Within HSE06, α-quartz SiO2 in P3_221 is found to have a theoretical VBM–CBM gap of 7.78 eV. When it is measured, the band gap is 8.9 eV (α-quartz).
MgTiF6 in R-3 was studied in an optimally tuned hybrid, where its theoretical VBM–CBM gap equals 10.19 eV.
Nb5Rh in Cmmm was studied in r2SCAN, where its theoretical VBM–CBM gap equals 0.00 eV.
Within r2SCAN, B-Ta2O5 is found to have a theoretical VBM–CBM gap of 3.67 eV. In the lab, Ta2O5 (phase not stated) shows a band gap of 3.85 eV (crystalline).
HgCd2Se3 in Imm2 was studied in G0W0 with spin-orbit coupling, where its theoretical VBM–CBM gap equals 0.84 eV.
BaAgSF in P4/nmm was studied in HSE06, where its theoretical VBM–CBM gap equals 2.59 eV.
Within HSE06, Na2Pb3S4 in C2/m is found to have a theoretical VBM–CBM gap of 2.03 eV.
Within HSE06, orthorhombic YInO3 is found to have a theoretical VBM–CBM gap of 4.30 eV. As measured, YInO3 (P63cm) has a band gap of 3.8 eV (powder, diffuse reflectance edge).
Within G0W0 with spin-orbit coupling, ordered InAs0.25P0.75 in Amm2 is found to have a theoretical VBM–CBM gap of 1.07 eV.
Within HSE06, BiScS3 in R3c is found to have a theoretical VBM–CBM gap of 2.45 eV.
Within DD-r2SCANH with spin-orbit coupling, ordered AgGa0.5Al0.5S2 in I-4 is found to have a theoretical VBM–CBM gap of 3.22 eV.
CuHg2AlTe4 in I-42m was studied in HSE06, where its theoretical VBM–CBM gap equals 0.98 eV.